Simulation summary

1. CaGeLi2O4 in I-42m: hybrid DFT (HSE06) calculated minimum vertical gap between the valence and conduction bands 6.24 eV, calculated band gap with SOC 6.17 eV
2. S4SiSr2 in P2_1/m: hybrid DFT (HSE06) calculated minimum vertical gap between the valence and conduction bands 4.11 eV [measured: optical gap 4.35 eV (roughly, the onset of absorption, at an unstated temperature, by diffuse reflectance, on a powder)]
3. GaO6ScZn3 in R3m: hybrid DFT (HSE06) calculated minimum vertical gap between the valence and conduction bands 3.39 eV, calculated band gap with SOC 3.38 eV, density 5.32 g/cc, energy above the lowest-energy combination of other phases 22 meV atom⁻¹
4. La2O11Te4 in C2/c: hybrid DFT (HSE06) calculated minimum vertical gap between the valence and conduction bands 4.87 eV, calculated band gap with SOC 4.67 eV
5. LaSiTe3 in P2_1/c: hybrid DFT (HSE06) calculated minimum vertical gap between the valence and conduction bands 2.22 eV
6. O6SbSr2Y in P2_1/c: hybrid DFT (HSE06) calculated minimum vertical gap between the valence and conduction bands 5.85 eV
7. Ruddlesden-Popper Ba2O4Pb in I4/mmm: hybrid DFT (HSE06) calculated minimum vertical gap between the valence and conduction bands 3.17 eV, calculated band gap with SOC 2.46 eV [measured: band gap 1.7 eV (tetragonal, powder)]
8. Bi4RbSe7 in C2/m: hybrid DFT (HSE06) calculated minimum vertical gap between the valence and conduction bands 1.43 eV, calculated band gap with SOC 0.91 eV
9. BaO8P2Sn in C2/m: hybrid DFT (HSE06) calculated minimum vertical gap between the valence and conduction bands 6.10 eV [measured: optical gap 3.65 eV (UV absorption edge, UV-Vis absorption)]
10. Na2Mg(SO3)2·2H2O in P-1: hybrid DFT (HSE06) calculated minimum vertical gap between the valence and conduction bands 6.66 eV
11. YRu2O6 in P-31m: DFT (r2SCAN) calculated minimum vertical gap between the valence and conduction bands 0.20 eV
12. Bi3O6Sm in R-3: hybrid DFT (HSE06) (remark: 4f levels left out) calculated minimum vertical gap between the valence and conduction bands 3.61 eV, calculated band gap with SOC 3.18 eV